First-principles data

MgAg2SnSe4 (#82), Cd_Ag (site 2 of 2), 1 in every 8 substituted by LDA (remark: doubtful: it includes the strain energy of another functional's geometry) => ΔE_sub -0.3 eV
Ag4CdGe2S7 (#9), Ga_Ge (site 1 of 2), 1 in every 4 substituted by r2SCAN+rVV10 => ΔE_sub -0.2 eV
β-Ti3Au, Ta_Au, 1 in every 8 substituted by PBEsol => ΔE_sub 2.2 eV
ordered In0.75Ga0.25P (#25), neutral In_Ga, calculated in a cell of 32 atoms by HSEsol => calculated max. energy gap near E_F 1.494 eV, calculated gap between the highest occupied and lowest unoccupied levels 1.494 eV [experiment: In0.75Ga0.25P (P63mc): band gap = 1.6 eV (nanostructure, 10 K, photoluminescence assigned to band-to-band emission)]
Sc2BiSe (#166), (10-10)-oriented surface, thickness t = 3.4 Å by r2SCAN => surface energy per unit area 1.0 J/m^2
Mg4Ga2N (#141) by PET-OMAD-S (machine-learned potential) => heat of formation -0.4 eV atom⁻¹
TiNb2Mo3 (#38), (0 1 0)-oriented surface, thickness t = 6.8 Å by AM05 => vacuum work function 4.3 eV
BaMgPt2Al (I-4m2), (100) surface, 6.4 Å film by r2SCAN+SOC (remark: doubtful: it includes the strain energy of another functional's geometry) => surface energy per unit area 1.0 J/m^2